Calculated properties

Task: estimate the r2SCAN result for thallous phosphate (No. 173).
Answer: atomic volume 20.0 A^3/atom

Task: estimate the r2SCAN result for TiSnO4 (I41md).
Answer: atomic volume 11.3 A^3/atom

Task: estimate the PBE result for BaPdSn (No. 198).
Answer: atomic volume 31.1 A^3/atom

Q: What does r2SCAN+rVV10 give for KB2F7 (No. 5)?
A: The atomic volume is 12.6 A^3/atom.

Task: estimate the PBEsol result for BaPt3Al2 (No. 191).
Answer: resistivity ρ at 300 K 15.6 micro-ohm cm

Q: What does HSE06 give for BaSrC4 (C2)?
A: The calculated energy band gap is 3.32 eV.

Task: estimate the HSE06 result for MgTi2Ir2Sn2 (No. 122).
Answer: calculated smallest direct band-gap energy E_g,dir 1.67 eV

Q: What does PET-OMAD, anharmonic (SCPH), at 300 K (on a structure that the potential relaxed and DFT didn't) give for PbCdF4 (No. 123) (temperature: 300)?
A: The MLIP-based SCPH volume V at T = 300 K is 15.28 A^3/atom.

Task: estimate the r2SCAN result for Si15N19 (No. 12).
Answer: ρ_calc 3.09 g cm⁻³, decomposition energy (negative if stable) 32 meV per atom and crystal binding energy relative to isolated atoms 5.96 eV/atom

Task: estimate the r2SCAN+rVV10 result for AcBr2Cl (No. 63).
Answer: magnetic moment per atom 0.00 Bohr magnetons per atom

Q: What does r2SCAN, Reuss's bound at 300 K give for Nb2BN (No. 63)?
A: The B_R (300 K, r2SCAN) is 288 GPa.

Task: estimate the r2SCAN result for InGaO3 (R-3).
Answer: effective mass of electrons 0.22 m_0

Q: What does r2SCAN give for CuNbS2 (No. 62)?
A: The magnetic moment per atom is 0.00 Bohr magnetons per atom.

Task: estimate the r2SCAN+rVV10 result for CaIn2Bi (No. 123).
Answer: ρ_calc 7.24 g cm⁻³, decomposition energy (negative if stable) 38 meV per atom, crystal binding energy relative to isolated atoms 2.97 eV/atom and electronic density of states at the Fermi level N(E_F) 0.38 per eV per atom

Task: estimate the r2SCAN result for lithium tetrahydroberyllate (No. 31).
Answer: ρ_calc 0.68 g cm⁻³, decomposition energy (negative if stable) 12 meV per atom and crystal binding energy relative to isolated atoms 2.67 eV/atom

Experimentally, La2CrO6 (C2/c) has a band gap of 2.39 eV (powder, diffuse reflectance absorption edge).
Task: estimate the HSE06 result for La2CrO6 (No. 15).
Answer: calculated smallest direct band-gap energy E_g,dir 3.31 eV